Calculated properties

Calculations on Ga1 Mg4 Sn5(101) surface (P4/mmm) (d<sub>slab</sub> = 9.9 Å) with r2SCAN+rVV10 yield a specific surface energy of 0.7 J/m^2. With DFT (LDA), we obtain for Zr substituting for Sr in SrPd4Ag (F-43m) (1 in 4) a near-Fermi-level density of states (DOS, window half-width ≈ 0.4 eV) of 0.655 states/eV per atom. Calculations on a neutral As vacancy (4-fold site) in NaBe4As3 (R-3m) (32-atom cell) with BEEF-vdW yield a calculated energy gap between occupied and unoccupied states of 0.000 eV. Calculations on a neutral H interstitial in ScWF6 (Fm-3m) (32-atom cell) with DFT-r2SCAN yield a near-Fermi-level density of states (DOS, window half-width ≈ 0.4 eV) of 0.943 states/eV per atom. Calculations on Al6 Fe5 Mn1(010) surface (Cmmm) (d<sub>slab</sub> = 12.1 Å) with DFT-PBEsol yield a total magnetic moment per atom of 0.5 μB per atom. Calculations on Si substituting for Al in Fe2CoAl (F-43m) (1 in 8) with DFT-PBEsol yield a cell parameter a of 5.612 Å, an average distance from the dopant site to its 8 nearest neighbors of 2.382 Å and a relative change in volume per atom of -0.816 %. Calculations on ordered Ta<sub>0.5</sub>Nb<sub>0.5</sub>Pd<sub>2</sub> (Cmmm) with WC yield a near-Fermi-level density of states (DOS, window half-width ≈ 0.4 eV) of 0.610 states/eV per atom. Calculations on Au3 Sr1(10-10) surface (R-3m) (d<sub>slab</sub> = 12.1 Å) with HISS yield a near-Fermi-level density of states (DOS, window half-width ≈ 0.2 eV) of 0.244 states/eV per atom. With DFT-HSE06, we obtain for W<sub>Mo</sub> in Al2 Mo3 Ti3 (R32) (1 in every 12 substituted) a near-Fermi-level density of states (DOS, window half-width ≈ 0.4 eV) of 0.653 states/eV per atom. Calculations on KVS2O8 (R-3) with AK13 yield a highest spin magnetic moment among all atomic sites of 1.960 μB. Calculations on Ir3 Zn7(100) surface (C2/m) (d<sub>slab</sub> = 6.7 Å) with DFT (LDA) yield a near-Fermi-level density of states (DOS, window half-width ≈ 0.2 eV) of 0.362 states/eV per atom. With r2SCAN+rVV10, we obtain for Fe1 O6 Sr2 Ta1(010) surface (P2<sub>1</sub>/c) (d<sub>slab</sub> = 11.2 Å) (remark: not the ground state) a calculated band-gap energy of 1.1 eV. Measurements on Fe1 O6 Sr2 Ta1 (alloy, Pnma) find a band gap of 2.08 eV (nanostructure, diffuse reflectance). Calculations on neutral V<sub>Ca</sub> in ordered RbSr<sub>0.5</sub>Ca<sub>0.5</sub>As (P-4m2) (supercell of 24 atoms) with DFT-r2SCAN yield a net spin magnetic moment per cell of 2 μB and a highest spin magnetic moment among all atomic sites of 0.314 μB. With DFT-HSE06, we obtain for Pd4 Rh1 Sc5(101) surface (P4/mmm) (d<sub>slab</sub> = 12.8 Å) (remark: doubtful: the k-mesh, or the interpolation on it, may be too coarse) a near-Fermi-level density of states (DOS, window half-width ≈ 0.2 eV) of 0.403 states/eV per atom. Calculations on H<sub>O</sub> in bismuth oxytelluride (I4/mmm) (with 25% hydrogen) with DFT-HSE06 (remark: doubtful: the average over energy may be far from the value at the Fermi level itself, and can even change the other way) yield a near-Fermi-level density of states (DOS, window half-width ≈ 0.4 eV) of 0.298 states/eV per atom. With DFT-PBEsol, we obtain for neutral V<sub>Al</sub> in Ag1 Al2 Cu2 Pt3 (Pmmm) (supercell of 32 atoms) a near-Fermi-level density of states (DOS, window half-width ≈ 0.4 eV) of 0.243 states/eV per atom. With MS-B86bl, we obtain for As2 Ta1 W1 (Amm2) a near-Fermi-level density of states (DOS, window half-width ≈ 0.4 eV) of 0.557 states/eV per atom. With MACE-MPA-0 (machine-learned potential), we obtain for In1 O3 V1 (R3c) an atomic volume of 12 A^3/atom. Calculations on neutral V<sub>O</sub> (next to 2 Nb) in K3 Nb2 O9 Ti1 (P-3m1) (supercell of 30 atoms) with DFT-PBEsol yield a near-Fermi-level density of states (DOS, window half-width ≈ 0.4 eV) of 0.001 states/eV per atom. With optB88-vdW, we obtain for ordered Cs<sub>0.5</sub>K<sub>0.5</sub>NaSe (P4mm) an electron effective mass m* of 0.25 m_0. Calculations on a neutral Sc vacancy (16-fold site) in Sc3Ni7P4 (C2/m) (28-atom cell) with HSEsol yield a near-Fermi-level density of states (DOS, window half-width ≈ 0.4 eV) of 0.395 states/eV per atom. Calculations on Pd1 V1(001) surface (P4/nmm) (d<sub>slab</sub> = 11.9 Å) with DFT (LDA) yield a calculated band-gap energy of 0.0 eV. Calculations on neutral V<sub>As</sub> in As1 Fr3 (P6<sub>3</sub>/mmc) (supercell of 24 atoms) with DFT-r2SCAN yield an avg. 1NN radial relaxation around the defect (+ outward, − inward) of 0.123 Å and a max. displacement of host atoms of 0.214 Å. Calculations on a thin film exposing the (10-10) face of Ru1 Si1 Zn2 (with a thickness of about 10 Å, orientation given in the ordered crystal's own axes) with DFT (LDA) (remark: doubtful) yield a near-Fermi-level density of states (DOS, window half-width ≈ 0.2 eV) of 0.430 states/eV per atom. Calculations on Rh1 Sb2 Ti5(101) surface (I4/mcm) (d<sub>slab</sub> = 9.2 Å) with DFT-r2SCAN yield a specific surface energy of 1.6 J/m^2. With r2SCAN+SOC, we obtain for ordered Mg<sub>0.5</sub>Cd<sub>0.25</sub>Zn<sub>0.25</sub>Te (R3m) a calculated band-gap energy of 1.4 eV. Calculations on Ba1 Cu1 Ir1 Rh1(11-20) surface (R3m) (d<sub>slab</sub> = 8.7 Å) with BEEF-vdW yield a work function Φ of 3.9 eV. Calculations on As1 Au1 Si1 (P1) with DFT-PBEsol yield a calculated largest gap near E<sub>F</sub> of 0.428 eV and a calculated energy gap between occupied and unoccupied states of 0.428 eV. With DFT-PBEsol, we obtain for In2 N1 Ni6(111) surface (Fm-3m) (d<sub>slab</sub> = 4.3 Å) a specific surface energy of 1.5 J/m^2. Calculations on Nb1 Ni4 Rh1 (F-43m) with DFT-r2SCAN yield a cell parameter a of 6.598 Å. Calculations on Se<sub>S</sub> (site 2 of 8) in Mo2 S8 Ti1 V1 (P3m1) (1 in every 24 substituted) with HSE06+D3(BJ) yield a near-Fermi-level density of states (DOS, window half-width ≈ 0.4 eV) of 0.093 states/eV per atom, an electron spin polarization in an energy window around E<sub>F</sub> of -8.99 %, a net spin magnetic moment per cell of 2.975 μB and a highest spin magnetic moment among all atomic sites of 1.060 μB. With DFT-r2SCAN, we obtain for HgGa4As4S (R3m) a hole effective mass (harmonic mean over directions) of 0.112 m_0.